Computed values

formula, symmetry, system, method, result, experiment
orthorhombic ScGeTe₄, Cmc2₁, (0 4 1) face, DFT-r2SCAN, surface energy σ 0.10 J/m2, -
cubic Y₃Ir₄Ge₁₃, Pm3̄n, -, DFT-r2SCAN, V/N 18.1 Å³/atom, -
monoclinic Rb₃Hg₄Bi₂, C2/m, (2 0 1̄) face, r2SCAN+rVV10, E_vac − EF 3.03 eV, -
Cu2ZnGeSe2S2, Pmn21, -, DFT-HSE06, calculated smallest valence-to-conduction band separation at the same k-point 1.45 eV; calculated E_gap with SO coupling 1.44 eV, "Cu2ZnGeSe2S2 (alloy, I-4): band gap = 1.69 eV (film, external quantum efficiency edge)"